Simulation summary

crystal, symmetry, system, lab value, method, remark, calculated smallest valence-to-conduction band gap at the same k-point [eV]
O2Si, "Pccn, No. 56", +1.6% (100) biaxial strain, "unstrained O2Si (P42/mnm): optical gap 8.75 eV (single crystal, 290 K, optical absorption threshold)", HSE06@PBE, -, 7.376
cubic LaAlO3, Pm-3m, "+3% biaxial strain in the (110) plane, other dimensions held", "unstrained LaAlO3 (R-3c): band gap 5.6 eV (single crystal, optical measurement)", SCAN, -, 3.850
layered hexagonal AlN, P63/mmc, -, "AlN (F-43m): smallest direct gap 5.93 eV (film, spectroscopic ellipsometry)", PBEsol0, -, 5.585
ordered Si0.5Ge0.5, "Amm2, No. 38", -1.2% (100) biaxial strain, -, PBE0, -, 1.764
S6ScTi2Tl, "Pmm2, No. 25", -, -, DFT-r2SCAN, -, 0.722
cubic perovskite O3SrTi, -, "ε = +2.4% along [111], all other strain components zero", "unstrained O3SrTi (cubic perovskite, Pm-3m): smallest direct gap 3.75 eV", GW (G0W0@PBEsol), -, 3.583
CdO3Sn, "C2/m, No. 12", -1% (001) biaxial strain, unstrained CdO3Sn (Pnma): band gap 3.0 eV (powder), DFT-r2SCAN, -, 1.155
O6Pb2SnTi, "I4mm, No. 107", -2% strain applied along the [100] axis, -, LAK, -, 3.343
ordered SnS1.5Se0.5, "Cm, No. 8", at p = 1.5 GPa, -, PBE+D3(BJ), -, 0.736
SnSi7, Amm2, +2% biaxial strain in the (001) plane, -, DFT-PBEsol, doubtful: the gap is so narrow that the bands may be crossed or inverted, 0.241
Pb3ZrTi2O9, P4mm, -, -, PBE0, -, 4.611
α-N4Si3, -, -, "optical gap 5.6 eV (powder, diffuse reflectance edge)", DFT (LDA), -, 4.633
ordered Cd0.5Hg0.5Te, "R3m, No. 160", -, -, B3LYP, -, 0.711
ordered KCl0.5I0.5, "P4/mmm, No. 123", at p = 1 GPa, -, DFT-PBEsol, -, 3.577
Ca2O6TiZr, "P4/mmm, No. 123", -, -, DFT-HSE06, -, 4.042
Li2NbO6Ta, "R-3, No. 148", -, -, DFT-PBEsol, -, 3.003
Cd2PbSeTe2, "Imm2, No. 44", -, -, mBJ, -, 1.889
Sc2O3, R-3, -, "Sc2O3 (cubic, Ia-3): band gap 6.0 eV", r2SCAN+rVV10, -, 4.698
Cl6Cs2NaSc, "P4/mmm, No. 123", at p = 8 GPa, -, DFT-r2SCAN, -, 3.581
CuAu-ordered Ga0.5Al0.5N, -, -, -, DFT-HSE06, doubtful: the result may owe much to the strain of another method's geometry, 4.431
AsH8Na2O10P, "Pm, No. 6", at p = 9 GPa, -, HSE06@PBE, -, 6.978
B2Ba2CaO6, "C2/m, No. 12", -, -, HSEsol, -, 5.752
AlInN4Sc2, "C2/m, No. 12", +2.4% strain applied along the [100] axis, -, AM05, -, 1.674
rutile F2Mg, "P42/mnm, No. 136", "+2% equibiaxial strain in (001), other strain components zero", unstrained F2Mg (P42/mnm): band gap 12.0 eV, GW (G0W0@PBE), -, 10.88